DFT results

compound  symmetry  system  functional  remark  mean atomic volume [A^3/atom]  experiment
TlGaSeTe  P4mm  -  r²SCAN  -  27.7  -
SrCaSn₂O₆ (strontium calcium tin oxide)  P4/mmm  -  PBEsol  -  13.2  -
TaNbP2  Imm2  +1% uniaxial strain along [100]  PBEsol  -  15.6  -
ZrTiS₄ (zirconium titanium sulfide)  P4̄m2  pressurized to 16 GPa  r²SCAN  -  17.2  -
Li₄SnCO₆  C2  pressurized to 16 GPa  r2SCAN+SOC  -  8.9  -
VNbO₄ (vanadium niobium oxide)  Pmma  uniaxially strained by -3% along [010]  PBE  -  17.8  -
zinc-blende GaP  F4̄3m  -  r²SCAN  -  20.6  volume = 20.24 Å³/atom (diffraction)
2H-CuAlO₂  -  -  PET-OMAD-S (machine-learned potential)  -  9.9  volume = 9.99 Å³/atom (diffraction)
K₂PtH₄ (potassium platinum hydride)  I4/mmm  -  PET-OMat-S (machine-learned potential)  -  18.7  -
YScIn₂N₄ (yttrium scandium indium nitride)  R3̄m  uniaxially strained by -1.5% along [112̄0]  r²SCAN  -  12.7  -
GaAl2Sb3  I-4m2  -  PBE+D3(BJ)  -  28.9  -
LiNbO3-type NiTiO₃  -  -  rigid-ion Morse (force field)  -  10.2  NiTiO3 (R-3): volume = 10.08 Å³/atom (diffraction)
SiC  Pmm2  +3% (100) biaxial strain  SevenNet-0 (machine-learned potential)  doubtful: it relaxed to a cell whose proportions differ from the given one's by over 8%  11.0  unstrained SiC (R3m): volume = 10.33 Å³/atom (diffraction)
CaPbTi₂O₆ (calcium lead titanium oxide)  P4/mmm  pressurized to 4 GPa  CHGNet 0.3.0 (machine-learned potential)  -  11.9  -
antiperovskite Sr3PbO  Pm-3m  -  SevenNet-l3i5 (machine-learned potential)  -  28.5  volume = 27.32 Å³/atom (diffraction)
GeTaCSn  P3m1  pressurized to 4 GPa  PBEsol  -  18.2  -
RuAl₂ intermetallic  I4/mmm  pressurized to 15 GPa  TPSS  -  12.9  -
CoCu₅ intermetallic  P4/mmm  -  r²SCAN  -  11.4  -
MgSnTa2O8  Amm2  -  PET-OMat-S (machine-learned potential)  -  14.1  -
vacancy-ordered double perovskite K₂TiCl₆  -  -  LDA  -  23.0  volume = 26.08 Å³/atom (diffraction)
LaRu₃Pb₂ intermetallic  P6/mmm  -  SevenNet-l3i5 (machine-learned potential)  -  21.5  -
δ-WC  -  -  PBE  -  10.5  volume = 10.32 Å³/atom (diffraction)
NdNi₄C₄ (neodymium nickel carbide)  P4₂/n  -  PBE  -  10.6  -
Sc₅Al₂P₇ (scandium aluminum phosphide)  C2/m  -2% (010) biaxial strain  r²SCAN  -  17.6  -